YLuSi2O7 (#5), on the lattice of LuScSi2O7
functional: r²SCAN
theoretical smallest direct gap: 5.606 eV

BN (P63/mmc)
functional: r2SCAN+rVV10
lowest optical phonon at the zone centre (negative if imaginary): 33.47 cm⁻¹

Tl2CrO3 (#63)
functional: PBE+U
net magnetic moment: 0.3 μB/atom

NaCrO2 (C2/m)
functional: LDA
largest spin moment on one atom: 2.886 μB

ordered Si0.5Ge0.5 (#156), +0.75% biaxial strain in the (0001) plane
functional: GGA-PBEsol
remark: without LO-TO splitting
highest zone-center phonon frequency: 467 cm-1
lab value: Si0.5Ge0.5 (diamond-type random alloy, Fd-3m): highest zone-centre phonon 490 cm⁻¹ (film, 300 K, Raman scattering)

NiMn (R-3m)
functional: GGA-PBEsol
remark: doubtful
density of states within about 0.2 eV of the Fermi level: 1.649 states/eV per atom
mean Fermi velocity: 2.781 10⁵ m/s

MoVS4 (#164), +0.5% uniaxial strain along [1-100]
functional: LDA
density of states within about 0.4 eV of the Fermi level: 0.392 states/eV per atom
largest spin moment on one atom: 0.001 μB

Sn2CGe (#115)
functional: PET-OMat-S (machine-learned potential)
bulk modulus: 66 GPa

WVSeTe3 (#156)
functional: GGA-PBE
remark: doubtful: it includes the strain energy of another functional's geometry
formation energy: -0.3 eV/atom

ZnGeN2 (R3m)
functional: MACE-MPA-0 (machine-learned potential)
lowest optical phonon at the zone centre (negative if imaginary): 117.8 cm⁻¹

cubic Ti3Sb, -3% uniaxial strain along [110]
functional: GGA-PBE
volume: 18 Å³/atom
lab value: unstrained Ti3Sb (Pm-3n): volume 17.76 Å³/atom (diffraction)

GeSb2Te4 (R-3m), -1.2% biaxial strain in the (0001) plane
functional: GGA-PBEsol
volume: 29 Å³/atom